Computed values

formula  symmetry  system  method  thermodynamic driving force for aqueous decomposition at pH 0 and a potential of 0.34 V [eV/atom]  fraction of non-O, non-H atoms dissolved or released as gas at pH 0 and 0.34 V [%]  volume of oxygen-bearing solid decomposition products relative to the original volume at 0.34 V and pH 0
tetragonal pentatungsten trisilicide  #129  pH: 0  a Pourbaix diagram (r2SCAN, with tabulated energies of ions and oxides)  3.49  38  2.3